Calculated properties

* AlZn$_2$CuS$_4$ (space group I-4): hybrid DFT (HSE06) calculated band gap 3.0 eV
* (110) Nb$_2$Ba$_5$O$_{10}$ surface (space group Cmc2$_1$): DFT (r2SCAN) surface energy 0.8 J/m²
* kesterite-type copper zinc germanium sulfide: r2SCAN+rVV10 energy of formation -0.6 eV per atom
* K4MnBr6 (space group R-3c): DFT (r2SCAN) net moment 0.0 μB per atom
* In$_4$HgTe$_2$Se (space group P2/m): r2SCAN+rVV10 bulk modulus 46 GPa
* zircon-type ZrSiO$_4$: PBE0 volume 11 Å³ per atom [experimental value: volume = 10.90 Å³/atom (diffraction)]
* rubidium trisulfide (space group Cmc2$_1$): r2SCAN+rVV10, for one domain at 0 K size of the longitudinal piezoelectric coefficient d along c 3.4 pC/N
* Ag$_2$Pd$_{15}$La$_2$ (space group R-3m): DFT-PBEsol resistivity at 300 K 62 μΩ cm
* ScTaN2 (space group P63/mmc): r2SCAN, at 300 K with vibrations volume at 300 K with vibrations by r2SCAN 10.81 Å³ per atom
* InZnPd (space group Cmcm): r2SCAN+rVV10, from the Fermi surface mean plasma frequency 6.33 eV
* Al$_2$Cd$_5$Te$_8$ (space group I-4m2): r2SCAN+rVV10 shear modulus 15 GPa, Young's modulus 40 GPa
* Ca2Co2GeN (space group Immm): r2SCAN, with independent particles film's extinction coefficient k at 248 nm 1.48, film's refractive index n at 248 nm 1.75
* SnMnMg$_2$O$_6$ (space group R3): DFT (r2SCAN) volume 10 Å³ per atom
* CoLaN$_3$ (space group C2/m): hybrid DFT (HSE06) lattice thermal conductivity in its best direction at 300 K by the Boltzmann equation in HSE06 3.41 W/(m K)
* purple plague (AuAl$_2$), (110)-oriented surface: DFT (r2SCAN) work function 4.6 eV
* CuZr$_2$Hf (space group Cmcm): r2SCAN, with independent particles film's extinction coefficient k at 365 nm 2.78, film's refractive index n at 365 nm 1.90
* BeZn$_3$S$_4$ (space group R3m): evGW0 from r2SCAN least direct gap by evGW0 4.38 eV
* AlSnF5 (space group Immm): hybrid DFT (HSE06) calculated band gap 4.9 eV
* Rh$_2$Nb (space group Cmmm): DFT (r2SCAN) shear modulus 107 GPa, Young's modulus 283 GPa
* Be$_2$BO$_3$F (space group R-3c): DFT (r2SCAN) calculated band gap 6.9 eV
* Cu2ZnSiTeSe3 (space group Cm): r2SCANh, of the electrons alone, at long wavelengths birefringence 0.108, refractive index 2.821
* Au$_2$TeS (space group Cm): r2SCAN+D4 shear modulus 12 GPa, Young's modulus 31 GPa
* chalcopyrite CuInSe2 (space group I-42d): r2SCAN+rVV10 bulk modulus 65 GPa [experimental value: bulk modulus = 72 GPa (X-ray diffraction in a diamond anvil cell)]
* InZr$_2$C MAX phase: DFT (r2SCAN) phonon-limited resistivity at 300 K along the best direction in r2SCAN, with any correction for spin-orbit coupling 11.04 μΩ cm